With r²SCAN, we obtain for Sr2YAgF8 [I4/mmm] a static dielectric constant of 7.6. Calculations on ScPtRh2 [P4/mmm] (at 10 GPa) with PET-OMat-S (machine-learned potential) yield a lowest ω_opt(Γ) (< 0 if imaginary) of 151.9 cm^-1. Calculations on MoRu3Cu2 [P4/mmm] with r²SCAN yield a computed band gap E_g of 0.00 eV. Calculations on Ti2Si [I4/mcm] with r²SCAN yield a formation energy per atom of -0.72 eV per atom. Calculations on MgCd3Hg2Te6 [P3m1] (+1.2% uniaxial strain along [1-100]) with HSE yield a computed smallest valence-to-conduction band gap at the same k-point of 0.830 eV. With LDA, we obtain for BaAl2S4 (barium thioaluminate) [Ama2] (remark: doubtful) a hole eff. mass (directional harmonic avg.) of 1.189 mₑ. Calculations on GaClBrI [P21/m] with r2SCAN+D3(BJ) yield a formation energy per atom of -1.01 eV per atom. Calculations on HfSeH2 [Pmn21] with HSE yield a computed smallest valence-to-conduction band gap at the same k-point of 0.810 eV. With HSE, we obtain for BaPt4Au [P-6m2] a cell volume per atom of 19.7 A^3/atom. Calculations on HfZr3Pt8 [Immm] with r²SCAN yield a density of electronic states g(E) within roughly 0.4 eV on either side of the Fermi level of 0.553 states/eV per atom. Calculations on MnFePtNi3 [P4mm] with GGA-PBEsol yield a net magnetic moment μ of 1.34 Bohr magnetons per atom. With GGA-PBEsol, we obtain for SnGe4 [R3m] (at 3 GPa) (remark: without LO-TO splitting) a highest phonon wavenumber at q = 0 (without LO–TO splitting) of 287 cm^-1. With MS1, we obtain for CaIr2SiGe [I4mm] (+2% biaxial strain in the (100) plane) a cell volume per atom of 17.6 A^3/atom. Calculations on SnH4 [C2/c] (at 8 GPa) with HSE yield a computed smallest valence-to-conduction band gap at the same k-point of 4.566 eV. Calculations on Al2SiO5 [Cmcm] (on the lattice of Al2TiO5) with r²SCAN (remark: without LO-TO splitting) yield a highest phonon wavenumber at q = 0 (without LO–TO splitting) of 894 cm^-1. Calculations on As2Te2Se [Immm] with MACE-MPA-0 (machine-learned potential) yield a formation energy per atom of 0.00 eV per atom. Calculations on Ga4N3P [Pm] with r²SCAN yield a mean first-shell distance at the Ga site of 2.001 Å. Calculations on RbFeF6 [R-3m] (on the lattice of RbRuF6) with LDA yield a net magnetic moment μ of 0.38 Bohr magnetons per atom. With r2SCAN+rVV10, we obtain for Rb2CrF5 [P4/mmm] (+3% biaxial strain in the (001) plane) a net magnetic moment μ of 0.00 Bohr magnetons per atom. With r²SCAN, we obtain for HCoO2 [Cmc21] (remark: doubtful: it includes the strain energy of another functional's geometry) a formation energy per atom of -1.23 eV per atom. Calculations on Hf2InC (hafnium indium carbide) [R-3m] with r²SCAN yield an ab-plane ρ × λ of 14.79 10⁻¹⁶ Ω m² and a product of resistivity and electron mean free path along the c direction of 73.24 10⁻¹⁶ Ω m². With PBE0, we obtain for beta-GaS [P63/mmc] a computed smallest valence-to-conduction band gap at the same k-point of 3.431 eV. Experiment gives it a smallest direct gap of 2.83 eV (single crystal, 298 K, E0 reflection peak at zone centre, possibly excitonic, same for both polarizations). Calculations on rock-salt zinc(II) oxide (-1.5% uniaxial strain along [001]) with GGA-PBEsol yield a cell volume per atom of 9.7 A^3/atom. As measured, unstrained ZnO (P63mc) has a volume of 11.80 Å³/atom (diffraction). With HSE, we obtain for BaGa4Si3 [P4/mmm] (on the lattice of BaGa4Al3) a computed band gap E_g of 0.00 eV. With HSE, we obtain for VCo3Al2 [P4/mmm] (remark: doubtful: the cell isn't fully relaxed) a net magnetic moment μ of 0.45 Bohr magnetons per atom. With PET-OMat-S (machine-learned potential), we obtain for NbPd2 [Immm] (-3% biaxial strain in the (100) plane) a strain energy E_s of 24.86 meV/atom and a mean in-plane stress σ_∥ (positive = tensile) of -7.845 GPa. Calculations on cooperite (platinum monosulfide) (-1.5% uniaxial strain along [100], other dimensions held) with GGA-PBEsol yield a lowest ω_opt(Γ) (< 0 if imaginary) of 107.9 cm^-1. Calculations on NbRuN2 [Pmc21] with GGA-PBEsol yield a θ_D from elastic constants of 520.2 K. With HSE, we obtain for Ge3Te4 [R-3m] (remark: doubtful) a density of electronic states g(E) within roughly 0.2 eV on either side of the Fermi level of 0.581 states/eV per atom. Calculations on HgF2 (mercury(II) fluoride) [Pnma] with r²SCAN yield a lowest ω_opt(Γ) (< 0 if imaginary) of 39.01 cm^-1. With GGA-PBEsol, we obtain for Ti2CrN [P-3m1] a cell volume per atom of 12.0 A^3/atom. Calculations on GaSbNP [P3m1] with PET-OMAD-S (machine-learned potential) yield an elastic modulus C44 of 18.05 GPa, a ν_H of 0.331, a polycrystalline longitudinal sound velocity of 4.402 km/s, a transverse wave speed c_T in a polycrystalline solid of 2.212 km/s and a θ_D from elastic constants of 279.7 K.